formula & space group & case & theory & remark & result & experiment \\
\hline
TaCo3 & R-3m, #166 & - & DFT-PBEsol & - & atomic volume 11.5 A^3/atom & volume 12.21 Å³/atom (diffraction) \\
NaLiNbSe2 & P3m1, #156 & - & PBE+D3(BJ) & - & mass per unit volume 4.492 g/cc; avg. NN distance rNN 2.652 Å; lattice parameter along the a axis 3.487 Å; c lattice constant 9.856 Å; average first-shell bond length around the Se site 2.704 Å & - \\
Nb4TiN5 & I4/mmm, #139 & biaxial ε∥ = +1%, (100) plane & DFT-r2SCAN & - & atomic volume 10.6 A^3/atom & - \\
TaNb2V3N6 & Pm, #6 & uniaxially strained by -3% along [010] & PET-OMat-S (machine-learned potential) & - & strain-induced change in total energy 16.86 meV atom⁻¹; σ (uniaxial, tension positive) -18.57 GPa & - \\
orthorhombic GeS & Pnma & -0.5% biaxial strain in the (100) plane & rev-vdW-DF2 & - & computed minimum direct energy gap 1.084 eV & unstrained GeS (Pnma): smallest direct gap 1.59 eV (single crystal, 295 K, photoreflectance) \\
TaNb2WC4 & R3m & - & PET-OMAD-S (machine-learned potential) & - & stiffness matrix element C44 182.7 GPa & - \\
ordered Ga0.25Al0.75N & P-43m, #215 & (001) in-plane biaxial strain of -3%, no out-of-plane cell relaxation & DFT-PBEsol & - & static dielectric constant ε0 8.3 & - \\
LiSbTi2S6 & R3, #146 & - & DFT-PBE & - & atomic volume 20.3 A^3/atom & - \\
Al4N3F3 & C2, #5 & biaxial ε∥ = -2%, (001) plane & DFT-PBE & - & lattice parameter along the a axis 9.287 Å; cell parameter along the b axis 4.543 Å; c lattice constant 5.263 Å; mass per unit volume 3.543 g/cc; avg. NN distance rNN 1.877 Å; minimum first-shell coordination distance d_min of Al 1.837 Å & - \\
HfCo2Si2 & I4/mmm, #139 & - & DFT-PBE & - & mass per unit volume 8.772 g/cc; avg. NN distance rNN 2.366 Å; lattice parameter along the a axis 3.727 Å; c lattice constant 9.607 Å; ⟨d⟩ from the Co site to its 4 NNs 2.237 Å & - \\
SnZnSe2 & I4/mcm & - & DFT (LDA) & - & atomic volume 20.6 A^3/atom & - \\
In4SiGe3O14 & R-3m, #166 & uniaxially strained by -3% along [1-100] & DFT-PBE & - & atomic volume 10.6 A^3/atom & - \\
Sc2AlGaSb4 & P4/mmm, #123 & - & PET-MAD-S 1.6 (machine-learned potential) & - & lowest Γ-point phonon frequency excluding acoustic modes (imaginary reported as negative) -40.85 1/cm & - \\
MgGd2Ge2 & P4/mbm, #127 & - & DFT-PBE & - & lattice parameter along the a axis 7.348 Å; c lattice constant 4.288 Å; mass per unit volume 6.944 g/cc; avg. NN distance rNN 2.797 Å; minimum first-shell coordination distance d_min of Ge 2.551 Å; first-shell Ge bond distance (max.) 2.551 Å & a = 7.29, c = 4.28 Å (X-ray diffraction) \\
alpha-tin & Fd-3m, #227 & - & LAK & without LO-TO splitting & ω_max(Γ) 180 1/cm & Sn (alpha-Sn, diamond structure, Fd-3m): highest zone-centre phonon 197 cm⁻¹ (film, Raman spectroscopy) \\
SnSTe & - & freestanding sheet & DFT-PBEsol & - & avg. NN distance rNN 2.783 Å; separation of the outermost nuclei along the surface normal 3.990 Å; lattice parameter along the a axis 3.570 Å; ⟨d⟩ from the Sn site to its 6 NNs 2.887 Å & - \\
rocksalt indium(III) nitride & Fm-3m, #225 & - & DFT-PBE & - & atomic volume 13.0 A^3/atom & InN (P63mc): volume 15.39 Å³/atom (diffraction) \\
GaBNP & P-6m2 & +1% biaxial strain in the (0001) plane, other dimensions held & DFT (LDA) & - & harmonic mean of the directional hole effective masses 0.221 m0; strain-induced change in total energy 4.931 meV atom⁻¹; average in-plane stress (σxx + σyy)/2 (tensile > 0) 5.614 GPa & - \\
Ta & Im-3m & - & revPBE & - & stiffness matrix element C44 74.39 GPa; νH 0.353; longitudinal sound velocity vl (polycrystalline) 4.169 km/s; polycrystalline transverse sound velocity 1.986 km/s; Debye temperature from elastic wave velocities 251.2 K & C44 83 GPa (single crystal), Poisson's ratio 0.35 (annealed), longitudinal speed of sound 4.16 km/s, transverse speed of sound 2040 m/s (polycrystal), Debye temperature 240 K (bcc) \\
KCo2In9 & P6/mmm, #191 & - & DFT-r2SCAN & - & density of states N(E) averaged over approximately EF ± 0.4 eV 0.307 states/eV per atom & - \\
titanium ditelluride (TiTe2) & - & freestanding sheet & revPBE & - & work function φ 4.74 eV & - \\
BAlPSb & P3m1, #156 & - & MACE-MPA-0 (machine-learned potential) & without LO-TO splitting & ω_max(Γ) 452 1/cm & - \\
OsCoNiSi6 & Imm2 & - & MACE-MPA-0 (machine-learned potential) & - & atomic volume 14.0 A^3/atom & - \\
MgScGaO4 & Imma, #74 & - & DFT-PBEsol & - & formation energy per atom -2.78 eV/atom & - \\